Hf3SSe5 [P3m1], at 4 GPa by r²SCAN+rVV10 => volume per atom 23 Å^3/atom
AgInSTe [P1] by PBE => volume per atom 30 Å^3/atom
monoclinic CoTiNi2Ge4 [#6] by PBEsol => volume per atom 14 Å^3/atom
W2MoReS8 [P3m1], -2.4% uniaxial strain along [11-20] by PBE+D3(BJ) => volume per atom 17 Å^3/atom
Bi4O3Te3 [C2] by r²SCAN+D3(BJ)-ATM => volume per atom 28 Å^3/atom
orthorhombic CrMnTe2 [#58], (001) in-plane biaxial strain of +1.5% by PET-OMat-S (machine-learned potential) => volume per atom 24 Å^3/atom
rhombohedral ordered Si0.5Sn0.5 [#166] by GFN1-xTB (tight binding) => volume per atom 26 Å^3/atom
tetragonal RuPd [#123] by SevenNet-l3i5 (machine-learned potential) => volume per atom 15 Å^3/atom
trigonal Hg3SSeTe [#156], (0001) in-plane biaxial strain of +1.6% by Stillinger-Weber (force field) => volume per atom 29 Å^3/atom
wurtzite CdSe [#186] by LDA => volume per atom 27 Å^3/atom; vs lab value: volume = 28.05 Å³/atom (diffraction)
wurtzite CdTe, +0.5% [1-100] uniaxial strain by SevenNet-0 (machine-learned potential) => volume per atom 36 Å^3/atom; vs lab value: unstrained CdTe (F-43m): volume = 34.01 Å³/atom (diffraction)
monoclinic LuNbO4 [#4] by MACE-MPA-0 (machine-learned potential) => volume per atom 12 Å^3/atom
tetragonal YGaN2 [#141] by LDA => volume per atom 12 Å^3/atom
trigonal MgIn2HfO6 [#164], +2.25% [11-20] uniaxial strain by PET-MAD-S 1.6 (machine-learned potential) => volume per atom 13 Å^3/atom
simple cubic Sn by optB86b-vdW => volume per atom 29 Å^3/atom; vs lab value: Sn (I41/amd): volume = 27.06 Å³/atom (298 K, diffraction)
orthorhombic RhNiCuAl3 [#38] by LDA => volume per atom 12 Å^3/atom
tetragonal SrBaZr2O6 [#123] by PBE (remark: doubtful) => volume per atom 15 Å^3/atom
cubic PbTiO3 [#221], at p = 16 GPa by PBEsol => volume per atom 11 Å^3/atom; vs lab value: PbTiO3 (P4mm) at ambient pressure: volume = 12.68 Å³/atom (298 K, diffraction)
trigonal WNbAlC [#164] by PET-OMat-S (machine-learned potential) => volume per atom 14 Å^3/atom
orthorhombic Cs2PdBr3Cl [#38] by r2SCAN => volume per atom 41 Å^3/atom
tetragonal Ba2ZrNbO6 [#123] by PBE => volume per atom 15 Å^3/atom
I-AuBr [I41/amd], +1.5% biaxial strain in the (001) plane by optB88-vdW => volume per atom 30 Å^3/atom; vs lab value: unstrained AuBr (I41/amd): volume = 27.85 Å³/atom (diffraction)
rhombohedral ordered Zn0.5Hg0.5Te [#160], (0001) in-plane biaxial strain of +2% by PBE => volume per atom 34 Å^3/atom
monoclinic ordered W0.25Mo0.75N [#10], (010) in-plane biaxial strain of -1.2% by PBEsol => volume per atom 10 Å^3/atom